compound & symmetry & system & functional & remark & result & experimental value \\
\hline
Zn3SSeTe & Pm & Sb substituting for Te (site 1 of 2), 1 in 4 & PBEsol & doubtful & energy of substitution 1.41 eV & - \\
monoclinic SrTeF$_{6}$ (100) surface & No. 12 & 8.9 Å thick layer & r²SCAN & - & surface energy 0.10 J m-2 & - \\
In2TeS & Pmn21 & (110) surface, 9.4 Å film & AM05 & - & ionization potential (IP) 4.90 eV & - \\
tetragonal ScMn$_{2}$Al$_{5}$ & No. 139 & - & r²SCAN & - & lattice parameter a 3.983 angstrom; c-axis length 15.62 angstrom & - \\
monoclinic FeNiB$_{2}$ (010) surface & No. 11 & 6.0 Å thick layer & r²SCAN & - & density of states within about 0.2 eV of the Fermi energy 0.509 states/eV per atom; spin polarisation near the Fermi level 0.55 %; largest atomic spin magnetic moment 2.144 μB & - \\
Cu3AgHg2Si2S8 & P1 & - & PET-OMat-S (machine-learned potential) & - & bulk modulus B$_{0}$ 66 GPa & - \\
rhombohedral SiC & No. 160 & - & rVV10 & - & volume per atom 14.4 Å3/atom & SiC (P3m1): volume = 10.34 Å³/atom (diffraction) \\
LaAgS2O8 & P-3m1 & - & SevenNet-0 (machine-learned potential) & - & bulk modulus B$_{0}$ 50 GPa & - \\
W3Mo & Fm-3m & Re substituting for W (next to 8 W), 1 in 24 & HSE06 & doubtful & density of states within about 0.4 eV of the Fermi energy 0.412 states/eV per atom & - \\
Ca6Au5Cu & Cmmm & neutral Au vacancy (site 3 of 3), 36-atom cell, from the pure elements & HSE06 & doubtful: it includes the strain energy of another functional's geometry & ΔE$_{f}$ 1.20 eV & - \\
La2PtPd2 & Immm & (010) surface, 13.3 Å film & r²SCAN+SOC & - & density of states within about 0.2 eV of the Fermi energy 0.687 states/eV per atom & - \\
hexagonal Mn$_{4}$ZnGaC$_{2}$ (11-20) surface & No. 187 & 7.1 Å thick layer & r²SCAN & doubtful & surface energy 1.95 J m-2 & - \\